Computed values

Within r2SCAN+rVV10, LiBeF3 (space group R-3) (remark: without LO-TO splitting) is found to have a highest phonon wavenumber at q = 0 (without LO–TO splitting) of 950 cm^-1.
Within r2SCAN meta-GGA, LiSbSe$_{2}$ (space group Fd$\bar{3}$m) (remark: without LO-TO splitting) is found to have a highest phonon wavenumber at q = 0 (without LO–TO splitting) of 239 cm^-1.
Within r2SCAN+rVV10, CsK$_{2}$OI (space group P4/mmm) (remark: without LO-TO splitting) is found to have a highest phonon wavenumber at q = 0 (without LO–TO splitting) of 186 cm^-1.
Ba(IO$_{3}$)$_{2}$ (space group R3) was studied in r2SCAN meta-GGA (remark: without LO-TO splitting), where its highest phonon wavenumber at q = 0 (without LO–TO splitting) equals 803 cm^-1.
RbI$_{2}$O$_{5}$F (space group Pc) was studied in r2SCAN+rVV10 (remark: without LO-TO splitting), where its highest phonon wavenumber at q = 0 (without LO–TO splitting) equals 857 cm^-1.
Within DFT (PBEsol), LaBeB$_{3}$O$_{7}$ (space group Pc) (remark: without LO-TO splitting) is found to have a highest phonon wavenumber at q = 0 (without LO–TO splitting) of 1202 cm^-1.
Cd$_{2}$P$_{3}$I (space group C2/c) was studied in r2SCAN+rVV10 (remark: without LO-TO splitting), where its highest phonon wavenumber at q = 0 (without LO–TO splitting) equals 465 cm^-1.
Na$_{2}$TeO$_{3}$ (space group Cc) was studied in r2SCAN meta-GGA (remark: without LO-TO splitting), where its highest phonon wavenumber at q = 0 (without LO–TO splitting) equals 712 cm^-1.
Measurements on LaCuO2 (R-3m) find a highest zone-centre phonon of 652 cm⁻¹ (3-layer polytype, powder, Raman). delafossite LaCuO2 (space group R-3m) was studied in HSE06 hybrid DFT (remark: without LO-TO splitting), where its highest phonon wavenumber at q = 0 (without LO–TO splitting) equals 642 cm^-1.
Na$_{2}$TlAs (space group Fm$\bar{3}$m) was studied in r2SCAN meta-GGA (remark: without LO-TO splitting), where its highest phonon wavenumber at q = 0 (without LO–TO splitting) equals 174 cm^-1.
BiTiSbO6 (space group P-31c) was studied in r2SCAN meta-GGA (remark: without LO-TO splitting), where its highest phonon wavenumber at q = 0 (without LO–TO splitting) equals 692 cm^-1.
Within r2SCAN meta-GGA, RbY(SeO3)2 (space group Pnma) (remark: without LO-TO splitting) is found to have a highest phonon wavenumber at q = 0 (without LO–TO splitting) of 864 cm^-1.
TlNdS$_{2}$ (space group Fd$\bar{3}$m) was studied in r2SCAN meta-GGA (remark: without LO-TO splitting), where its highest phonon wavenumber at q = 0 (without LO–TO splitting) equals 261 cm^-1.
Within HSE06 hybrid DFT, PbO (space group P4/nmm) (remark: without LO-TO splitting) is found to have a highest phonon wavenumber at q = 0 (without LO–TO splitting) of 429 cm^-1.
Cs4CaF6 (space group R-3c) was studied in r2SCAN meta-GGA (remark: without LO-TO splitting), where its highest phonon wavenumber at q = 0 (without LO–TO splitting) equals 329 cm^-1.
As measured, Cs2AgBiCl6 (Fm-3m) has a highest zone-centre phonon of 282 cm⁻¹ (powder, Raman). Within r2SCAN+rVV10, elpasolite Cs$_{2}$AgBiCl$_{6}$ (remark: without LO-TO splitting) is found to have a highest phonon wavenumber at q = 0 (without LO–TO splitting) of 286 cm^-1.
Sr$_{2}$(CN$_{2}$)F$_{2}$ (space group P$\bar{3}$m1) was studied in r2SCAN+rVV10 (remark: without LO-TO splitting), where its highest phonon wavenumber at q = 0 (without LO–TO splitting) equals 2120 cm^-1.
K$_{2}$SnAs$_{2}$S$_{6}$ (space group P$\bar{3}$) was studied in r2SCAN meta-GGA (remark: without LO-TO splitting), where its highest phonon wavenumber at q = 0 (without LO–TO splitting) equals 401 cm^-1.
CuAuS (space group Cmme) was studied in r2SCAN meta-GGA (remark: without LO-TO splitting), where its highest phonon wavenumber at q = 0 (without LO–TO splitting) equals 451 cm^-1.
Within r2SCAN meta-GGA, BaPb$_{2}$F$_{6}$ (space group P$\bar{3}$m1) (remark: without LO-TO splitting) is found to have a highest phonon wavenumber at q = 0 (without LO–TO splitting) of 316 cm^-1.
Within r2SCAN meta-GGA, Rb$_{2}$U$_{3}$O$_{8}$(IO$_{3}$)$_{4}$ (space group P$\bar{1}$) (remark: without LO-TO splitting) is found to have a highest phonon wavenumber at q = 0 (without LO–TO splitting) of 883 cm^-1.
Within r2SCAN+D4, zavaritskite (BiOF) (space group P4/nmm) (remark: without LO-TO splitting) is found to have a highest phonon wavenumber at q = 0 (without LO–TO splitting) of 539 cm^-1.
Within r2SCAN meta-GGA, KB$_{5}$C (space group Pm) (remark: without LO-TO splitting) is found to have a highest phonon wavenumber at q = 0 (without LO–TO splitting) of 1255 cm^-1.
Within r2SCAN+D4, Ge$_{2}$TeI$_{2}$ (space group R$\bar{3}$m) (remark: without LO-TO splitting) is found to have a highest phonon wavenumber at q = 0 (without LO–TO splitting) of 177 cm^-1.